DFT results

LiLa2AuO2Se2 [P-4m2, #115], (001)-plane biaxial strain: +2.4% by DFT-HSE06 => calculated energy gap 2.1 eV
Ga5P2As2Sb [I-4m2] by HISS+SOC => calculated direct gap Eg,dir 1.457 eV
chalcopyrite CuGaSe2 [I-42d, #122], (100)-plane biaxial strain: +1% by r²SCAN+D4 => cell volume per atom 22 Å3/atom; vs experiment: unstrained CuGaSe2 (I-42d): volume 21.76 Å³/atom (293 K, diffraction)
TiIn3N4 [Pm] by PET-OMAD-S (machine-learned potential) => formation energy from the elements -0.3 eV per atom
LuIr2B2N [I4/mmm] by r²SCAN-L => electronic density of states near the Fermi level (within about 0.4 eV) 0.190 states/eV per atom
B5N2P2Sb [R3m, #160] by DFT-HSE06 (remark: doubtful) => electronic density of states near the Fermi level (within about 0.2 eV) 0.097 states/eV per atom
γ-Si3N4 [Fd-3m], +1.5% uniaxial strain along [111] by PET-OMat-S (machine-learned potential) => orientation-averaged phonon thermal conductivity at 300 K 86.09 W/m-K, κph(300 K) perpendicular to the c axis 85.31 W/m-K, κL,c(300 K) 87.66 W/m-K, orientation-averaged phonon thermal conductivity at 300 K for isotopically pure material 88.32 W/m-K; vs experiment: unstrained Si3N4 (P63/m): thermal conductivity 69 W/(m K) (in the basal plane, 300 K); unstrained Si3N4 (phase not stated): thermal conductivity 19 W/(m K) (293 K, crystalline); unstrained Si3N4 (β, P63/m): thermal conductivity 180 W/(m K) (single crystal, along c, single grain within a sintered ceramic, thermoreflectance microscopy)
Ta5W [P4/mmm, #123] by optB86b-vdW => electronic density of states near the Fermi level (within about 0.2 eV) 1.156 states/eV per atom
Sc3N2 [P-3m1, #164] by v2-sregTM => electronic density of states near the Fermi level (within about 0.2 eV) 0.320 states/eV per atom
Mn2Co3Al [Cmmm, #65] by r²SCAN+rVV10 => calculated energy gap 0.0 eV
CdZn2Ga [P4/mmm, #123] by DFT-r2SCAN => cell volume per atom 18 Å3/atom
Ni3Cu [I4/mmm, #139] by TM => net magnetic moment μ 0.4 μ_B/atom
IO2F [Cc, #9] by HSE06+D3(BJ) (remark: doubtful: it relaxed to a cell whose proportions differ from the given one's by over 8%) => calculated energy gap 4.5 eV
HfRhPtAu [Pmmm, #47] by MS-B86bl => cell volume per atom 16 Å3/atom
Cr5Al4Si [P4/mmm, #123] by DFT-r2SCAN (remark: without LO-TO splitting) => highest Γ-point phonon frequency 335 1/cm
Ag2ZnSnS4 [I-42m, #121], (001)-plane biaxial strain: +0.5% by DFT-PBEsol => E_strained − E_unstrained 0.194 meV atom⁻¹, average in-plane normal stress (+ tensile, − compressive) 0.278 GPa
Ba2Ag [Amm2, #38] by DFT-HSE06 => electronic density of states near the Fermi level (within about 0.2 eV) 0.761 states/eV per atom, mean carrier speed at the Fermi energy 4.227 10⁵ m/s
InB4P4Sb [I-4] by DFT-r2SCAN => lowest q = 0 optical phonon frequency ν_opt (minus sign if imaginary) 138.6 1/cm, orientation-averaged phonon thermal conductivity at 300 K 49.67 W/m-K, κph(300 K) perpendicular to the c axis 47.95 W/m-K, κL,c(300 K) 53.13 W/m-K, orientation-averaged phonon thermal conductivity at 300 K for isotopically pure material 50.78 W/m-K
Cd2Zn2STe3 [P3m1] by PET-OMAD-S (machine-learned potential) => lowest q = 0 optical phonon frequency ν_opt (minus sign if imaginary) 25.20 1/cm
Zr4HfRu [P4/mmm, #123] by DFT-r2SCAN => ab-plane electron-phonon resistivity at 300 K 30.55 μΩ cm, phonon resistivity ρph parallel to c at T = 300 K 113.0 μΩ cm, EPC constant λ 0.677, mean free path le of conduction electrons at 300 K 3.057 nm
BaPb3Te4 [Cmmm, #65] by DFT-PBEsol => calculated energy gap 1.0 eV
TaNbW3 [I4mm, #107] by rev-vdW-DF2 (remark: doubtful: it includes the strain energy of another functional's geometry) => formation energy from the elements -0.1 eV per atom
InAlS3 [C2/m] by MACE-MPA-0+D3(BJ) (machine-learned potential) => lowest q = 0 optical phonon frequency ν_opt (minus sign if imaginary) 50.10 1/cm
Ta3V2CN4 [P-6m2, #187] by WC => calculated energy gap 0.0 eV